{"compound": "monoclinic LaTaO₄(100) on a cubic Ge(110) substrate", "method": "r²SCAN+rVV10", "ideal work of separation (W_sep) [J/m^2]": 0.767, "shortest interfacial contact distance [Å]": 1.94, "interface dipole [eV]": -1.33}
{"compound": "AlPSb (Sb fraction 0.6875)/InAlP (In fraction 0.9375) interface, pseudomorphic on InP(110)", "method": "HSE06 + spin-orbit coupling", "CBO (In₀.₉₃₇₅Al₀.₀₆₂₅P − AlP₀.₃₁₂₅Sb₀.₆₈₇₅) [eV]": -0.407, "VBO (AlP₀.₃₁₂₅Sb₀.₆₈₇₅ − In₀.₉₃₇₅Al₀.₀₆₂₅P) [eV]": 0.608, "calculated bandgap of AlP₀.₃₁₂₅Sb₀.₆₈₇₅ [eV]": 1.27, "calculated bandgap of In₀.₉₃₇₅Al₀.₀₆₂₅P [eV]": 1.47}
{"compound": "P-3m1 Ac2O3(0001) on Fd-3m Ge(111)", "method": "r²SCAN+rVV10 with HSE06 band edges", "VBO (Ac₂O₃ − Ge) [eV]": -1.40, "CBO (Ac₂O₃ − Ge) [eV]": 2.81}
{"compound": "Pnma NiSi(111) on C2/m Ga4GeO8(001)", "method": "r²SCAN+rVV10", "shortest interfacial contact distance [Å]": 1.66, "interface dipole [eV]": -0.973}
{"compound": "barium arsenate", "space_group": "R3̄m", "observed": "volume 15.63 Å³/atom (diffraction)", "method": "DFT-r2SCAN", "volume per atom [Å^3/atom]": 15.8}
{"compound": "Fm-3m Mg2Si(110) on F-43m HoAuSn(110)", "method": "r²SCAN+rVV10", "ideal work of separation (W_sep) [J/m^2]": 2.20, "shortest interfacial contact distance [Å]": 2.68, "interface dipole [eV]": -0.357}
{"compound": "trigonal ZrTe₂(0001) on a tetragonal CdAs₂(100) substrate", "method": "r²SCAN+rVV10", "remark": "this method failed a lab check: work of separation", "ideal work of separation (W_sep) [J/m^2]": 0.329}
{"compound": "Ir/BP(001) contact", "method": "r²SCAN with HSE06 band edges", "remark": "this method failed a lab check: a barrier's change between two contacts on one III–V crystal; this method failed a lab check: a barrier's change between two nitrides or other such compounds on Si or Ge", "ΦBn [eV]": 1.18, "ΦBp [eV]": 0.767}
{"compound": "tetragonal NdSF(001) deposited on tetragonal SnO₂(100)", "method": "r²SCAN+rVV10 with HSE06 band edges", "remark": "4f levels left out", "VBO (NdSF − SnO₂) [eV]": 1.73, "CBO (NdSF − SnO₂) [eV]": 0.931}
{"compound": "P4/nmm LiOH(001) on P4/nmm BiOCl(001)", "method": "r²SCAN+rVV10 with HSE06 band edges", "VBO (LiOH − BiOCl) [eV]": 2.16, "CBO (LiOH − BiOCl) [eV]": 4.99}
{"compound": "cubic LaBi(100) on a rhombohedral Y₆WO₁₂(112̄0) substrate", "method": "r²SCAN+rVV10", "shortest interfacial contact distance [Å]": 2.38, "interface dipole [eV]": 2.44}
{"compound": "Al₃Pb/a-Al₂O₃ stack", "method": "DFT-r2SCAN", "remark": "a learned potential made the glass", "work function of the separated electrode [eV]": 4.04, "work of separation with slabs frozen at the interface geometry [J/m^2]": 1.12}
{"compound": "Cmcm LaRh(010) on P-43m Cu3NbS4(110)", "method": "r²SCAN+rVV10", "remark": "this method failed a lab check: work of separation", "ideal work of separation (W_sep) [J/m^2]": 1.47}
{"compound": "rhombohedral GeTe(112̄0) on a tetragonal PtS(101) substrate", "method": "r²SCAN+rVV10", "ideal work of separation (W_sep) [J/m^2]": 1.00, "shortest interfacial contact distance [Å]": 2.37, "interface dipole [eV]": -0.655}
{"compound": "tetragonal TiAl(110) on an orthorhombic PtSi(011) substrate, coincidence cell 2", "method": "r²SCAN+rVV10", "ideal work of separation (W_sep) [J/m^2]": 2.85, "shortest interfacial contact distance [Å]": 2.40, "work function difference (TiAl minus PtSi) [eV]": -0.904}
{"compound": "cubic TiN(100) on an orthorhombic YF₃(010) substrate", "method": "r²SCAN+rVV10", "shortest interfacial contact distance [Å]": 2.31, "interface dipole [eV]": 0.0713}
{"compound": "tetragonal Ti₅Se₄(110)/tetragonal AlInAs₂(100) [zincblende (110)] interface", "method": "r²SCAN+rVV10 with HSE06 band edges", "remark": "this method failed a lab check: a barrier's change between two metals on one substrate", "ΦBn [eV]": 0.669, "ΦBp [eV]": 0.729}
{"compound": "PbSb2O6", "space_group": "P-31m", "observed": "optical gap 3.54 eV (taking the edge as indirect, at an unstated temperature, by diffuse reflectance, on a powder)", "method": "DFT-HSE06", "calculated minimum direct band gap [eV]": 3.75, "calculated Eg (with SOC) [eV]": 3.21}
{"compound": "BaCaI₄ (barium calcium iodide)", "space_group": "P2/c", "method": "DD-r²SCANH with spin-orbit coupling", "calculated VBM–CBM gap [eV]": 5.56}
{"compound": "hexagonal AlN(101̄0) deposited on monoclinic Zn₂V₂O₇(110)", "method": "r²SCAN+rVV10 with HSE06 band edges", "VBO (AlN − Zn₂V₂O₇) [eV]": 1.75, "CBO (AlN − Zn₂V₂O₇) [eV]": 3.94}
{"compound": "orthorhombic Ag₂SO₄(011) deposited on rhombohedral Ba₃V₂O₈(011̄2), coincidence cell 2", "method": "r²SCAN+rVV10 with HSE06 band edges", "VBO (Ag₂SO₄ − Ba₃V₂O₈) [eV]": 1.32, "CBO (Ag₂SO₄ − Ba₃V₂O₈) [eV]": -0.861}
{"compound": "bilayer Al2Te3", "method": "r²SCAN+rVV10", "remark": "this method failed a lab check: work of separation", "work of adhesion (Wad) [J/m^2]": 0.212}
{"compound": "cubic Ta(100) on an orthorhombic Cu₂HgSiSe₄(010) substrate", "method": "r²SCAN+rVV10", "remark": "this method failed a lab check: work of separation", "ideal work of separation (W_sep) [J/m^2]": 3.01}
{"compound": "cubic Cu₃TaS₄(110) on a cubic Dy₂O₃(110) substrate", "method": "r²SCAN+rVV10", "ideal work of separation (W_sep) [J/m^2]": 1.11, "shortest interfacial contact distance [Å]": 1.85, "interface dipole [eV]": 1.61}